Cl6Cs2KLa in Fm-3m by r²SCAN → ρ 2.882 g/cm^3, avg. NN distance rNN 3.047 angstrom, cell length a 11.48 angstrom, average distance from the La site to its 6 nearest neighbors 2.768 angstrom
CaOTeZn in P63mc by PBEsol+U (remark: without LO-TO splitting) → highest Γ-point phonon frequency 583 cm⁻¹
In2AlGaB2N6 in P1, at 4.5 GPa by r²SCAN → cell length a 5.191 angstrom, b-axis length 5.277 angstrom, unit-cell parameter c 5.518 angstrom, ρ 5.508 g/cm^3, avg. NN distance rNN 1.625 angstrom, min. Al–1NN distance 1.819 angstrom
ordered In0.5Al0.5BN2 in Pm, [001] axis strained uniaxially by -0.75% by r²SCAN → cell length a 4.756 angstrom, b-axis length 2.898 angstrom, unit-cell parameter c 5.237 angstrom, ρ 5.050 g/cm^3, avg. NN distance rNN 1.692 angstrom, min. Al–1NN distance 1.893 angstrom
ordered Mg0.5Cd0.5Te in P-4m2 by PET-MAD-S 1.6 (machine-learned potential) → mixing enthalpy with respect to F-43m CdTe and F-43m MgTe -5.549 meV per atom
CdSb2 in P-3m1 by MS2 → average volume per atom 26.7 A^3/atom
Br3Mo in C2/m by vdW-DF-cx → net spin moment 0.00 μ_B/atom
full-Heusler AlFe2Ta, at a pressure of 8 GPa by r²SCAN (remark: without LO-TO splitting) → highest Γ-point phonon frequency 367 cm⁻¹
AlIn2Pd9 in Immm, under biaxial strain of +0.8% in the (001) plane by PBEsol (remark: without LO-TO splitting) → highest Γ-point phonon frequency 248 cm⁻¹
HfSe6Sn2 in R-3, at a pressure of 2 GPa by rVV10 → average volume per atom 25.6 A^3/atom
NaS2Y in R-3m by PET-OMAD-S (machine-learned potential) → average volume per atom 22.1 A^3/atom [experiment: volume 22.49 Å³/atom (302 K, diffraction)]
GeZr in Cmcm by PBEsol → electronic DOS in a window of about ±0.2 eV centered on the Fermi energy 0.326 states/eV per atom, average vF 4.366 10⁵ m/s, Hill-averaged shear modulus GH 74.33 GPa, aggregate Young's modulus Y (VRH) 188.5 GPa, Poisson's ratio (Voigt–Reuss–Hill average) 0.268, polycrystalline longitudinal elastic wave velocity vl 5.618 km s⁻¹